Formula, Symmetry, Case, Method, Remark, Result, experiment
Fe2Ca3Si3O12, "Ia-3d, cubic", -, revPBE, -, spin magnetic moment of Fe 3.87 μ_B, -
thallium lead iodide, "Cmcm, orthorhombic", -, LDA, -, formation energy -0.57 eV atom⁻¹, -
Pd2HfIn, Fm-3m, -, HSE06, -, a-axis length 6.552 Å, "a = 6.534 Å (polycrystal, powder X-ray diffraction)"
hafnium indium carbide MAX phase, -, -, revTPSS, -, longitudinal acoustic velocity (v_L) 4.90 km s⁻¹; transverse acoustic velocity 2.97 km s⁻¹; Debye temperature θ_D 377 K, "Debye temperature 330 K (211 MAX phase, calorimetric)"
Hg3AsS4Br, P63mc, -, OFR2, -, a-axis length 7.456 Å; c lattice constant 9.384 Å, "a = 7.43, c = 9.364 Å (hexagonal)"
rock salt ytterbium monosulfide, "Fm-3m, cubic", -, "PET-OMat, harmonic, on a structure that the potential relaxed and DFT didn't", -, TO phonon frequency at Γ 270 cm^-1, "zone-centre TO phonon 203 cm⁻¹ (77 K, IR)"
hcp yttrium, "P6_3/mmc, hexagonal", -, rev-vdW-DF2, -, average volume per atom 31.9 Å3/atom, volume 33.79 Å³/atom (diffraction)
Bi2I4O13, "P2_12_12_1, orthorhombic", -, PBE0, -, computed E_g (direct) 5.38 eV, -
Ga5Ba4LiSe12, "P-42_1c, tetragonal", -, optB88-vdW, -, a-axis length 13.742 Å; c lattice constant 6.561 Å, "a = 13.591, c = 6.515 Å (93 K, diffraction)"
orthorhombic perovskite samarium orthoferrite, -, -, optB86b-vdW, 4f moments left out, spin magnetic moment of Fe 3.51 μ_B, "ordered moment 3.692 μB (single crystal, for Fe, single-crystal neutron diffraction at 300 K)"
iron(II) oxide, "Fm-3m, cubic", -, PBE+U, -, a-axis length 3.148 Å; c lattice constant 7.358 Å, a = 4.28 Å (face-centered cubic)
Ruddlesden-Popper ZrBa2S4, -, -, GGA-PBE, -, a-axis length 4.994 Å; c lattice constant 15.804 Å, "a = 4.854, c = 15.911 Å (single crystal, 100 K, single-crystal X-ray diffraction)"
pyrite FeS2, Pa-3, -, r2SCAN+rVV10, -, bulk modulus K 162 GPa, "bulk modulus 139.5 GPa (pyrite, 298 K)"
Mo5Ge3, "P6_3/mcm, hexagonal", -, vdW-DF2, -, formation energy 0.22 eV atom⁻¹, -
L12 PdCu3, Pm-3m, -, SCAN, -, a-axis length 3.661 Å, a = 3.65 Å (L1_2)
Ba2GdInTe5, Cmc21, -, HSEsol, -, computed E_g (direct) 1.31 eV, -
lutetium, "P6_3/mmc, hexagonal", -, AM05, -, magnetic moment 0.00 μ_B/atom, -
antifluorite K2Se, Fm-3m, -, B3LYP, -, a-axis length 7.783 Å, a = 7.695 Å (CaF2 type)
chromium(III) fluoride, "R-3c, rhombohedral", -, r2SCAN-L, in its own antiferromagnetic order, magnetic moment 0.00 μ_B/atom, -
AlRe2, "I4/mmm, tetragonal", -, PBE+D3, -, formation energy -0.27 eV atom⁻¹, -
RbClO3, R3m, -, MS2, -, a-axis length 6.074 Å; c lattice constant 8.258 Å, "a = 6.09, c = 8.13 Å (G0_7 type)"
GaYBa2Te5, "Cmc2_1, orthorhombic", -, revPBE, -, formation energy -1.33 eV atom⁻¹, -
gamma-tin nitride, -, -, LAK, -, C33 278 GPa; C44 140 GPa; C66 140 GPa, -
alpha-potassium hydrogen difluoride, "I4/mcm, tetragonal", -, MS2, without LO-TO splitting, maximum zone-center phonon frequency (no LO-TO splitting) 1270 cm^-1, highest zone-centre phonon 1450 cm⁻¹ (infrared absorption between 90 and 293 K)
rhodochrosite (MnCO3), R-3c, -, B3LYP, -, a-axis length 4.807 Å; c lattice constant 15.878 Å, "a = 4.77, c = 15.67 Å (rhodochrosite, X-ray diffraction)"
CuSO4, Pnma, -, "r2SCAN+U, with HSE06's ε∞", -, ε(0) 7.4, "static permittivity 10.3 (298 K, at 60 MHz)"
alpha-copper indium diselenide, -, -, GGA-PBEsol, -, average volume per atom 24.1 Å3/atom, volume 24.29 Å³/atom (diffraction)
pyrochlore yttrium dititanate, -, single point on the r2SCAN geometry, DD-RSH-CAM with spin-orbit coupling, -, computed E_g (direct) 5.69 eV, -
hcp Dy, P63/mmc, -, BLYP, -, bulk modulus K 39 GPa, bulk modulus 38.4 GPa (measurement temperature between 1 and 300 K)
Rb3Ti3O(PO4)3(P2O7), Pca21, -, BLYP, -, computed E_g (direct) 2.53 eV, "band gap 3.54 eV (orthorhombic, UV-Vis diffuse reflectance)"
Ti3Nd2BaO10, "P2_1/m, monoclinic", -, revPBE, -, a-axis length 7.815 Å; lattice constant b 7.703 Å; c lattice constant 14.668 Å; crystallographic angle β 97.53 °, -
antiferroelectric potassium cyanide, -, -, B3LYP, -, computed E_g (direct) 7.59 eV, -